Simulation summary

formula; symmetry; system; theory; remark; theoretical least direct gap [eV]; observed
B8Na2O13; P2_1/c; -; revPBE+D3; -; 5.64; -
Ag8SnSe6; Pmn21; -; revPBE; it relaxed far from the starting structure; 0.06; band gap 0.8 eV (powder, optical absorption)
calcite-type BFeO3; -; lattice parameters and atomic positions from r2SCAN+U; mTASK; -; 3.05; -
Cs2Ge3Te8Zn; P2_12_12_1; -; DFT-HSE06; -; 1.33; band gap 1.07 eV (orthorhombic)
CsYCdSe3; Cmcm; -; DFT-r2SCAN; -; 2.70; optical gap 2.54 eV (for light along the 11.1 Å axis, at an unstated temperature, by optical absorption, on a single crystal)
ICl; P21/c; -; r2SCANh; -; 2.83; -
zincblende AlAs; F-43m; -; HSE06+D3; -; 3.16; smallest direct gap 3.03 eV (zincblende, 300 K, excitonic gap, high impurity content, photoluminescence)
B1 FRb; -; r2SCAN-optimized structure; PBE0; -; 8.55; band gap 10.3 eV (NaCl structure)
Br8Nb3; R-3m; -; optB86b-vdW; -; 0.06; optical gap 0.37 eV (layer-dimerized low-temperature phase, single crystal, FTIR transmission spectroscopy)
orthorhombic EuF3; -; -; HSEsol; -; 5.06; -
Ba2O15P5Rb; Pc; r2SCAN-optimized structure; mBJ; -; 8.13; -
β-Ge3N4; P6_3/m; -; r2SCAN+D3; -; 2.75; -